Simulation summary

According to PBEsol, hexagonal Zn$_3$Cu$_2$Ca in P6/mmm (remark: without LO-TO splitting) has a highest optical phonon frequency at Γ of 251 cm⁻¹. At the HSE06 level, cubic Li$_3$SbS$_4$ in P$\bar{4}$3m shows a ΔH$_f$ of -0.9 eV atom⁻¹. According to PET-OMat-S (machine-learned potential), Ta2Ti3N5 in P-6m2 has a ΔH$_f$ of -1.4 eV atom⁻¹. According to PBEsol, orthorhombic Al$_2$Ga$_3$InP$_6$ in C222 has a polycrystalline longitudinal sound velocity of 6.216 km/s, a shear sound speed (polycrystalline) of 3.518 km/s and a Debye temperature Θ$_D$ from the average sound velocity of 421.9 K. According to PET-MAD-S 1.6 (machine-learned potential), cubic Cu$_4$ZnRh in F$\bar{4}$3m has a V/N of 12 Å^3/atom. At the PET-OMat-S (machine-learned potential) level, monoclinic V$_2$SrO$_6$ in C2/m shows a V/N of 17 Å^3/atom. Measurements on V2SrO6 (Pnma) find a volume of 12.49 Å³/atom (diffraction). According to PBEsol, rhombohedral Zn$_3$Ca$_2$S$_5$ in R3m has a V/N of 23 Å^3/atom. According to PET-OMat-S (machine-learned potential), orthorhombic In$_2$Sc$_2$YN$_5$ in Imm2 has a B$_0$ of 167 GPa.